crystal  space group  functional  cell volume per atom [Å^3/atom]  lab value
CsRbZnO2  Ima2  DFT-r2SCAN  20.7  -
β-Li2TiO3  C2/c  DFT-r2SCAN  8.8  volume = 8.86 Å³/atom (diffraction)
Ba3Cd2Zn4O9  Immm  DFT-r2SCAN  14.2  -
La2Ti2O7  Fd-3m  DFT (LDA)  12.3  La2Ti2O7 (P21): volume = 12.65 Å³/atom (diffraction)
RbYS2  R-3m  DFT-r2SCAN  27.4  volume = 26.95 Å³/atom (302 K, diffraction)
Rb4PtBi2  C2/m  r²SCAN+rVV10  38.8  -
hexagonal Pr2O3  -  DFT-r2SCAN  15.9  Pr2O3 (P321): volume = 15.40 Å³/atom (diffraction)
NbS2Br2  P-1  r²SCAN+rVV10  24.5  -
Zr2SiP3  P-4m2  DFT (LDA)  16.1  -
SiC  Pnnm  DFT-r2SCAN  10.5  SiC (24-layer polytype, R3m): volume = 10.37 Å³/atom (diffraction)
UAsS  P4/nmm  DFT-r2SCAN  21.4  volume = 20.18 Å³/atom (diffraction)
LuCu2InO4  P-3m1  DFT-PBEsol  14.0  -